DFT results

Pt6Ga8Si in R-3 by PET-MAD-S 1.6 (machine-learned potential) → lowest optical phonon frequency at Γ (imaginary shown as negative) 58.26 cm⁻¹
Cu7Al in I4/mmm by PET-OMAD-S (machine-learned potential) → volume 12 Å3/atom
monoclinic C6Cl4S4 in P21/c, No. 14, -1.2% strain applied along the [001] axis by vdW-DF-cx → calculated band gap 1.0 eV
kesterite ZnAg2SiS4, -3% (001) biaxial strain by DFT (r2SCAN) → calculated band gap 2.2 eV; vs lab value: unstrained ZnAg2SiS4 (Pc): optical gap 3.28 eV
Pd4FeNi4 in I4/mmm by SevenNet-0 (machine-learned potential) → Hill-averaged shear modulus GH 43.36 GPa, polycrystalline Young's modulus (Hill) 119.7 GPa, C11 250.7 GPa, C12 92.93 GPa, C13 152.0 GPa, C33 196.9 GPa
orthorhombic Pb3Si in Pmma, No. 51 by hybrid DFT (HSE06) → calculated band gap 0.0 eV
tetragonal Ir8Fe in I4/mmm, No. 139, +3% (001) biaxial strain by hybrid DFT (HSE06) → calculated band gap 0.0 eV
trigonal Mn3Zn3Se2Te4 in P3m1, No. 156 by DFT (PBEsol) → electronic density of states near the Fermi level (within about 0.4 eV) 0.456 states/eV per atom, spin polarisation in the vicinity of the Fermi level -70.97 %, largest atomic spin magnetic moment 4.114 Bohr magnetons
tetragonal SeO3 in P-421c, No. 114, at 2 GPa by evGW0@r2SCAN → calculated minimum direct band gap 5.691 eV
triclinic KHCO3 in P-1, No. 2 by HSEsol → calculated band gap 7.0 eV
orthorhombic Cu3BaO4 in Cmmm, No. 65 by DFT (PBEsol) (remark: doubtful) → total magnetic moment per atom 0.0 μB/atom
monoclinic HSbS2 in C2/m, No. 12 by rev-vdW-DF2 (remark: doubtful) → hole eff. mass (directional harmonic avg.) 0.979 m_0
trigonal SnSi2 in P3m1, No. 156 by PET-MAD-S 1.6 (machine-learned potential) → volume 25 Å3/atom
8H-SiC in P63mc by GW (G₀W₀@HSE06) → calculated band gap 2.8 eV; vs lab value: band gap 2.86 eV (8H, indirect, exciton gap)
trigonal Nb2Sn2PtS10 in P-3m1, No. 164, at 2 GPa by rev-vdW-DF2 → electronic density of states near the Fermi level (within about 0.4 eV) 0.277 states/eV per atom
ZrS3 in P21/m, -2.25% uniaxial strain along [001], other dimensions held by HSE06+D3 → calculated minimum direct band gap 2.062 eV, hole eff. mass (directional harmonic avg.) 0.774 m_0, strain energy Es 1.409 meV per atom, uniaxial tensile stress (negative in compression) -0.877 GPa; vs lab value: unstrained ZrS3 (P21/m): hole mass 0.49 m_e (along a, nano-ARPES); unstrained ZrS3 (ZrSe3 type, P21/m): smallest direct gap 2.57 eV (single crystal, E perpendicular to b, optical absorption)
tetragonal Ga6ScY in P4/mmm, No. 123 by PET-MAD-S 1.6 (machine-learned potential) → bulk modulus B 62 GPa
tetragonal Ga2Co2Ca in I4/mmm, No. 139, with the lattice vectors of CaCo2Si2 by HISS+SOC → electronic density of states near the Fermi level (within about 0.2 eV) 0.394 states/eV per atom
orthorhombic VHf2TiO8 in C222, No. 21, with the lattice vectors of TiHf2NbO8 by DFT (r2SCAN) → ⟨dNN⟩ 1.996 Å, avg. NN distance at the V site (6 neighbors) 1.990 Å
ZrSn2S6, free-standing 2D crystal by HSEsol → calculated minimum direct band gap 2.213 eV
rhombohedral Al3SbO7 in R3m, No. 160 by hybrid DFT (HSE06) → volume 11 Å3/atom
triclinic C8H6N2O2S4 in P-1, No. 2, at 3 GPa by r2SCAN+rVV10 → volume 11 Å3/atom; vs lab value: C8H6N2O2S4 (P-1) at ambient pressure: volume 12.81 Å³/atom (298 K, diffraction)
La2AsN in P4/mmm, -1.2% uniaxial strain along [110] by r2SCAN+D3(BJ) → volume 24 Å3/atom
orthorhombic AlGa2As3 in Cmc21, No. 36, Cmc21 chemical order, 33% hetero-pairs by DFT (r2SCAN) → E_f -0.5 eV atom⁻¹